DFT results

compound, space group, system, theory, remark, result, lab value
Cu3InSb, P-6m2, -, WC, -, volume 17.2 A^3/atom, -
HfZr3F8, No. 160, -, rev-vdW-DF2, -, direction-averaged hole mass mh (harmonic mean) 0.956 m0, -
BaMgH2O2At2, No. 8, -, HSE06, -, volume 24.7 A^3/atom, -
Ba2Zn2OSe2F2, I4/mmm, -, SevenNet-l3i5 (machine-learned potential), -, K0 66 GPa, -
Cs2CdCl2Br2, No. 139, -, r2SCAN, -, "lowest zone-center optical phonon frequency (negative if imaginary) 40.06 cm^-1; mean high-frequency relative permittivity 2.904; n_avg (long-wavelength limit, mean over directions) 1.704; refractive index difference ne − no 0.002", -
VNi5, P-62m, -, r2SCAN, without LO-TO splitting, highest Γ-point phonon frequency 311 cm^-1, -
GaB4As3PSb, No. 1, "ε_[100] = -0.8%, uniaxial", r2SCAN, -, static k value 10.9, -
Na2InRhCl6, No. 146, -, optB88-vdW, doubtful: it includes the strain energy of another functional's geometry, E_f -1.28 eV/atom, -
Al4PAs2Sb, No. 111, "ε_[110] = +2.4%, uniaxial", PBEsol, without LO-TO splitting, highest Γ-point phonon frequency 385 cm^-1, -
Cu2InAlS3Se, No. 1, -, HSE06, -, calculated Eg (direct) 1.927 eV; direction-averaged hole mass mh (harmonic mean) 0.544 m0, -
ZrNi2Cd3, No. 191, -, HSE06, -, calculated electronic band gap 0.00 eV, -
K3F2Br, No. 71, "ε_[100] = +3%, uniaxial", r2SCAN, -, a-axis lattice constant 4.440 Å; cell length b 5.209 Å; c-axis lattice parameter 13.26 Å; crystal density 2.547 g/cm^3; nearest-neighbor distance averaged over all atoms 2.707 Å; shortest Br–neighbor distance in the first coordination shell 3.422 Å, -
Ca6AlPbO2, No. 225, -, r2SCAN, -, average DOS within approximately ±0.4 eV of the Fermi level 0.488 states/eV per atom; max. Γ phonon freq. (computed cell) 336.7 cm^-1; mixing enthalpy with respect to Pm-3m Ca3AlO and Pm-3m Ca3PbO 13.07 meV/atom, -
Rb2LaAgI6, P-3m1, -, optB88-vdW, -, direction-averaged hole mass mh (harmonic mean) 1.029 m0, -
VRh, No. 65, "uniaxially strained by +1.6% along [001], zero transverse strain", PBEsol, -, average DOS within approximately ±0.2 eV of the Fermi level 0.836 states/eV per atom; mean Fermi speed 2.598 10⁵ m/s; E_strained − E_unstrained 4.287 meV/atom; axial stress under uniaxial loading (tensile positive) 6.409 GPa, -
VPtAl, F-43m, -, HISS, -, calculated electronic band gap 1.51 eV, -
AlGeO3, No. 162, -, PET-MAD-S 1.6 (machine-learned potential), -, "elastic stiffness c44 41.62 GPa; Poisson's ratio (Hill) 0.277; aggregate compressional wave velocity VP 7.379 km s⁻¹; speed of sound (shear waves, polycrystal) 4.101 km s⁻¹; ΘD (elastic) 599.1 K", -
LaCuAs2, R-3m, -, PBEsol, -, lowest zone-center optical phonon frequency (negative if imaginary) 92.14 cm^-1, -
CdF2 (cadmium fluoride), No. 156, -, HSE06+D3(BJ), -, calculated electronic band gap 4.88 eV, CdF2 (Fm-3m): band gap 8.0 eV (approximate)
In6N3PAs2, No. 157, pressure: 6 GPa, HSE06, -, average DOS within approximately ±0.4 eV of the Fermi level 0.094 states/eV per atom, -
Ti3Pd5, No. 123, -, BEEF-vdW, -, volume 15.9 A^3/atom, -
AuO2F6, P-1, -, vdW-DF-C09, -, volume 12.5 A^3/atom, volume 13.27 Å³/atom (diffraction)
Hf2GaN, No. 194, -, LDA, doubtful: it includes the strain energy of another functional's geometry, E_f -1.35 eV/atom, -
Ga2Al2Te5Se, P1, -, r2SCAN, -, volume 31.6 A^3/atom, -
BeMg2O3, Imm2, -, r²SCAN+D3(BJ)-ATM, -, static k value 8.2, -
Na2Li2SrP2, No. 166, -, r2SCAN, -, CBM effective mass 0.42 m0, -
SrSnS2, P4/mmm, -, PET-OMAD-S (machine-learned potential), -, arithmetic mean of the Voigt and Reuss shear moduli 27.57 GPa; polycrystalline Young's modulus (Hill) 70.20 GPa; elastic stiffness c11 87.35 GPa; elastic stiffness c12 50.95 GPa; elastic stiffness c13 14.94 GPa; elastic stiffness c33 128.4 GPa, -
HfGe2Si3N8, R-3m, -, HSE06, -, calculated Eg (direct) 2.353 eV, -
AuCuIn2O4, No. 187, pressure: 4 GPa, HSE06, -, volume 13.8 A^3/atom, -
NbV5In2, No. 139, -, HSE06, -, average DOS within approximately ±0.4 eV of the Fermi level 0.512 states/eV per atom; max. Γ phonon freq. (computed cell) 301.8 cm^-1; mixing enthalpy with respect to P4/mmm Nb3In and P4/mmm V3In 48.56 meV/atom, -
GaAlN2, No. 160, "ε_[11-20] = +0.5%, uniaxial", HSE06+BSE, -, index of refraction at 589 nm (excitons included) 2.383, -
h-BN, P63/mmc, +1.5% uniaxial strain along [1-100], RS-DDH, -, calculated electronic band gap 6.20 eV, "unstrained BN (h-BN, P63/mmc): band gap 6.1 eV"